Simulation summary

We ran r2SCAN+rVV10 on In2TeSe [R3m] and found that its volume is 33 Å³/atom.
We ran r2SCAN+rVV10 on InAsTe2 [R-3m] and found that its volume is 28 Å³/atom.
We ran r2SCAN meta-GGA on TiHCl [R-3m] and found that its volume is 15 Å³/atom.
We ran GGA-PBEsol on Hf4Zr6Ga3Sb3 [P-62m] and found that its volume is 20 Å³/atom.
We ran r2SCAN meta-GGA on AgAsTeO6 [P-31c] and found that its volume is 13 Å³/atom.
When BaBi2 [P21/m] is calculated with r2SCAN+rVV10, the volume is 37 Å³/atom.
When C14 TiMn2 is calculated with r2SCAN meta-GGA, the volume is 14 Å³/atom. In experiments on TiMn2 (P63/mmc), the volume is 13.38 Å³/atom (diffraction).
When Ca7SnGe16O40 [C2] is calculated with HSE06 hybrid DFT, the volume is 12 Å³/atom.
We ran r2SCAN meta-GGA on Zr3Cu4Ga4 [Immm] and found that its volume is 16 Å³/atom.
When Zr10Ir3Pt3 [P-62m] is calculated with r2SCAN meta-GGA, the volume is 20 Å³/atom.
When Ca2Rh4PtB4 [Fmmm] is calculated with r2SCAN meta-GGA, the volume is 14 Å³/atom.
When Sc5Cu4Ag [P4/mmm] is calculated with r2SCAN+rVV10, the volume is 17 Å³/atom.
We ran r2SCAN+rVV10 on HgSnAs2 [P-4m2] and found that its volume is 28 Å³/atom.
When NaAu2Sb2 [C2/m] is calculated with r2SCAN+rVV10, the volume is 24 Å³/atom.
When TiSi (titanium monosilicide) [P63/mmc] is calculated with r2SCAN meta-GGA, the volume is 17 Å³/atom.
When SrAl4O7 (strontium dialuminate) [C2/c] is calculated with r2SCAN meta-GGA, the volume is 13 Å³/atom. Experiment gives SrAl4O7 (C2/c) a volume of 13.03 Å³/atom (diffraction).
We ran r2SCAN meta-GGA on LaPdZn [Pnma] and found that its volume is 22 Å³/atom.
We ran r2SCAN meta-GGA on CsPrO2 [P63/mmc] and found that its volume is 21 Å³/atom.
When NaZnPO4 (sodium zinc phosphate) [P21/c] is calculated with r2SCAN+rVV10, the volume is 13 Å³/atom. As measured, it has a volume of 12.75 Å³/atom (diffraction).
When La23AgAl72 [P-6m2] is calculated with GGA-PBEsol, the volume is 21 Å³/atom.
We ran HSE06 hybrid DFT on K3Tl(SeO3)2 [P-3] and found that its volume is 20 Å³/atom.
When MoSCl [F-43m] is calculated with r2SCAN+rVV10, the volume is 19 Å³/atom.
When Fe3CoNi6 [P21/m] is calculated with r2SCAN meta-GGA, the volume is 11 Å³/atom.
We ran r2SCAN+rVV10 on Cd2Sn2Sb3P [C2] and found that its volume is 32 Å³/atom.
When Hf6MnRu5 [Immm] is calculated with r2SCAN meta-GGA, the volume is 17 Å³/atom.
When CuVO3 [R3c] is calculated with r2SCAN meta-GGA, the volume is 10 Å³/atom.
We ran r2SCANh on Be16Si15CAs32 [I-4] and found that its volume is 19 Å³/atom.
We ran r2SCAN meta-GGA on TiCoNi2 [Cmcm] and found that its volume is 11 Å³/atom.
When ThFeAl4 [Cmcm] is calculated with r2SCAN meta-GGA, the volume is 18 Å³/atom.
We ran r2SCAN0 on Ba24Sr11CuO36 [Pm] and found that its volume is 20 Å³/atom.
When Sr2BeN2 [I4/mmm] is calculated with HSE06 hybrid DFT, the volume is 17 Å³/atom.
When BiTeSe [C2/m] is calculated with r2SCAN+D4, the volume is 33 Å³/atom.